DFT results

Task: estimate the HSE06+D3(BJ) result for CH4P2O [P-421m] (at 3 GPa).
Answer: calculated E_gap 2.2 eV

Q: What does N12-SX give for SnCa3F2 [Cmcm] (at 1 GPa)?
A: The calculated E_gap is 1.4 eV.

Q: What does B3PW91 give for CuLu5Se6S2 [R3m]?
A: The calculated E_gap is 2.6 eV.

Q: What does WC give for AlAu3Sr2Ge4 [P-4m2] (+1.6% uniaxial strain along [001], other dimensions held)?
A: The calculated E_gap is 0.0 eV.

Task: estimate the PBEsol+SOC result for Mn3Fe5 [I4/mmm].
Answer: calculated E_gap 0.0 eV

Task: estimate the DD-r2SCANH result for kyanite (Al2SiO5) [P-1] (+2% biaxial strain in the (001) plane, other dimensions held) (remark: doubtful: a label or description may not fit the structure that was computed).
Answer: calculated E_gap 9.3 eV
In the lab, unstrained Al2SiO5 (kyanite, P-1) shows a band gap of 9.4 eV (300 K, normal-incidence specular reflectance).

Q: What does r2SCAN give for CaC4O4 (calcium squarate) [I41/amd] (+1.6% uniaxial strain along [100])?
A: The calculated E_gap is 4.2 eV.

Task: estimate the BEEF-vdW result for MgAg2GeSe4 [Aem2].
Answer: calculated E_gap 0.0 eV

Task: estimate the GAM result for Sn3Ag2 [P63/mmc].
Answer: calculated E_gap 0.0 eV

Q: What does HSE06 give for Na2SrSiSe4 [I-42m]?
A: The calculated E_gap is 3.2 eV.

Task: estimate the r2SCAN result for FeSi-type AlPt (-0.8% uniaxial strain along [001]).
Answer: calculated E_gap 0.0 eV
In experiments on unstrained AlPt (P213), the band gap is 0 eV (a metal, no gap).

Task: estimate the HSE06 result for CsGeSbI6 [P312].
Answer: calculated E_gap 3.0 eV